Calculated properties

formula & space group & case & functional & cell volume per atom [Å³ per atom] & measured \\
\hline
hexagonal rhenium diboride & - & - & revPBE & 9 & volume = 9.08 Å³/atom (diffraction) \\
brownmillerite-type Sr$_2$Co$_2$O$_5$ & Ima2 & - & BEEF-vdW & 14 & volume = 13.36 Å³/atom (diffraction) \\
CrC6O6 & Pnma & - & SCAN & 15 & volume = 15.90 Å³/atom (diffraction) \\
monoclinic Ba$_6$SbB$_3$S$_{12}$ & P2$_1$/c & - & BEEF-vdW & 27 & volume = 25.59 Å³/atom (293 K, diffraction) \\
IrSb3 & Im-3 & - & r2SCAN-L & 26 & volume = 24.73 Å³/atom (diffraction) \\
rhombohedral FLiBe & R-3 & - & B3LYP & 11 & volume = 10.82 Å³/atom (diffraction) \\
orthorhombic Ba$_2$GdInSe$_5$ & Cmc2$_1$ & - & PBE & 31 & volume = 29.57 Å³/atom (153 K, diffraction) \\
BaCuB2O5 & C2 & - & revPBE+D3 & 13 & volume = 13.04 Å³/atom (diffraction) \\
scacchite (MnCl2) & R-3m & - & LAK & 24 & - \\
type-IX clathrate Ba$_6$Ge$_{25}$ & - & - & revPBE+D3 & 25 & - \\
tetragonal CsAg$_5$Te$_3$ & P4$_2$/mnm & - & LDA & 25 & volume = 27.51 Å³/atom (diffraction) \\
fluorite TbO2 & Fm-3m & 4f electrons in the valence & revPBE & 13 & volume = 11.85 Å³/atom (diffraction) \\
rhombohedral lithium nitrate & R-3c & - & vdW-DF3-opt2 & 9 & - \\
half-Heusler ZrCoSb & - & - & HSEsol & 18 & - \\
tetragonal iron trigallide & P4$_2$/mnm & - & vdW-DF2 & 18 & volume = 16.12 Å³/atom (diffraction) \\
neighborite (sodium magnesium fluoride) & - & - & revTPSS & 11 & volume = 11.29 Å³/atom (diffraction) \\
orthorhombic titanium oxybromide & Pmmn & - & rVV10 & 18 & volume = 18.77 Å³/atom (diffraction) \\
orthorhombic zinc germanium nitride & Pna2$_1$ & - & r2SCAN-L & 11 & volume = 11.40 Å³/atom (diffraction) \\
1T-titanium disulfide & - & - & HSE06 & 22 & volume = 19.14 Å³/atom (diffraction) \\
orthorhombic barium zinc oxysulfide & Cmcm & - & r2SCAN+D3 & 19 & volume = 19.47 Å³/atom (240 K, diffraction) \\
rhombohedral LiBaB$_9$O$_{15}$ & R-3c & - & rev-vdW-DF2 & 12 & volume = 11.43 Å³/atom (diffraction) \\
melilite-type Ca$_2$ZnSi$_2$O$_7$ & - & - & r2SCAN+D3 & 13 & volume = 12.80 Å³/atom (diffraction) \\
rutile ZnF2 & P42/mnm & - & r2SCAN, at 300 K with vibrations & 12 & volume = 11.55 Å³/atom (diffraction) \\
rhombohedral silver tantalate & R3c & - & vdW-DF2 & 13 & volume = 12.10 Å³/atom (diffraction) \\